Computed values

* zinc blende AlN with Hf on 18.8% of the cation sites and compensating vacancies on 6.25% of the cation sites, stress-free, one quasi-random Al36Hf9N48 cell: LDA (remark: not checked against measurements) unit-cell dimension a 4.427 Å
* Sc-substituted GaN in the layered hexagonal phase, kept flat, with Sc at 41.7% cation-site occupancy, film constrained in plane to the (0001) net of the wurtzite phase, equibiaxial strain -3%, alloy modeled by one Ga<sub>28</sub>Sc<sub>20</sub>N<sub>48</sub> SQS: r²SCAN (remark: not checked against measurements) unit-cell dimension a 3.237 Å, c 5.353 Å
* Mg/V co-substituted wurtzite AlN with cation-site fractions of 8.33% Mg and 4.17% V, fully relaxed, single Al<sub>42</sub>Mg<sub>4</sub>V<sub>2</sub>N<sub>48</sub> SQS: r²SCAN (remark: not checked against measurements) unit-cell dimension a 3.133 Å, c 4.996 Å
* tetragonal thallium telluride (TlTe) (I4/mcm): r²SCAN (remark: without dispersion, so weakly bound layers or chains may lie too far apart) length of lattice vector a 13.174 Å, lattice constant c 6.207 Å; vs measured: a = 12.961, c = 6.18 Å